PBE run on InSe [I4/mcm] finished: volume = 29.0 Å³/atom
AM05 run on Pb3SnTe4 [P4/mmm], biaxial ε∥ = -2.4%, (001) plane finished: volume = 32.0 Å³/atom
PBE run on Ni4SiGe3 [Pm], biaxial ε∥ = +3%, (010) plane finished: volume = 13.5 Å³/atom
PET-OMAD-S (machine-learned potential) run on B2 TiAl finished: volume = 15.6 Å³/atom
BLYP run on MgZn2O3 [P3m1], P3m1 ordering, 17% unlike pairs finished: volume = 12.7 Å³/atom
PBEsol run on Zn5In3 [P3m1] finished: volume = 18.9 Å³/atom
PBEsol run on rock-salt InN [Fm-3m] finished: volume = 12.8 Å³/atom [observed: InN (P63mc): volume 15.39 Å³/atom (diffraction)]
r2SCAN run on HfTi2Nb2N5 [R3m] finished: volume = 10.4 Å³/atom
PET-MAD-S 1.6+D3(BJ) (machine-learned potential) run on In2SeS [P-6m2] finished: volume = 27.7 Å³/atom
PBEsol run on B3Sb2As [Imm2] finished: volume = 16.4 Å³/atom
BLYP run on Ta2O5 [Cm] finished: volume = 13.6 Å³/atom [observed: Ta2O5 (Pmmm): volume 12.73 Å³/atom (diffraction)]
PBE run on hexagonal perovskite RbNiCl3, biaxial ε∥ = -3%, (0001) plane finished: volume = 24.8 Å³/atom [observed: unstrained RbNiCl3 (P63/mmc): volume 24.74 Å³/atom (diffraction)]
PBE run on BaSr2Ti2SnO9 [P3m1], biaxial ε∥ = +2%, (11-20) plane finished: volume = 13.4 Å³/atom
PBE run on w-BN [P63mc], +1% uniaxial strain along [0001] finished: volume = 6.0 Å³/atom [observed: unstrained BN (F-43m): volume 5.91 Å³/atom (diffraction)]
PBE run on Re2FeCu [Pmm2], -1.2% [001] uniaxial strain finished: volume = 13.3 Å³/atom
SevenNet-0 (machine-learned potential) run on Ir2PtNiGe4 [Pm] finished: volume = 15.7 Å³/atom
PET-MAD-S 1.6 (machine-learned potential) run on TaNbP2 [P3m1] finished: volume = 19.4 Å³/atom
AM05 run on In2GaAs3 [Imm2] finished: volume = 26.4 Å³/atom
r2SCAN run on In3Cu5O4 [Cm], biaxial ε∥ = -3%, (010) plane finished: volume = 15.5 Å³/atom
PBEsol run on La2IrSn4 [Amm2] finished: volume = 26.0 Å³/atom
PET-OMAD-S (machine-learned potential) run on BaCaTi2O6 [Fm-3m] finished: volume = 12.0 Å³/atom
PBE run on Bi4S3Te3 [Immm] finished: volume = 29.9 Å³/atom
PBE run on MnFe7B4 [Amm2], under 2.5 GPa finished: volume = 8.9 Å³/atom
PBEsol run on Ca2In [Pnma] finished: volume = 30.8 Å³/atom [observed: volume 32.53 Å³/atom (diffraction)]
SevenNet-l3i5 (machine-learned potential) run on Hf3ZrTiN5 [Imm2], biaxial ε∥ = -1.5%, (001) plane finished: volume = 11.3 Å³/atom
r2SCAN run on VWC2 [Pmm2] finished: volume = 9.9 Å³/atom
PBEsol run on HfZrO4 [P-4m2], biaxial ε∥ = +3%, (001) plane finished: volume = 11.5 Å³/atom
PBE run on CuBiO3 [R-3c] finished: volume = 13.7 Å³/atom
PET-OMat-S (machine-learned potential) run on VNiSi [F-43m] finished: volume = 13.6 Å³/atom
PBEsol run on SrTiNi2Bi2 [R3m] finished: volume = 22.0 Å³/atom
rev-vdW-DF2 run on Ti4SSe6Te [P3m1] finished: volume = 22.4 Å³/atom
PBEsol run on TiVO4 [P-421m] finished: volume = 10.1 Å³/atom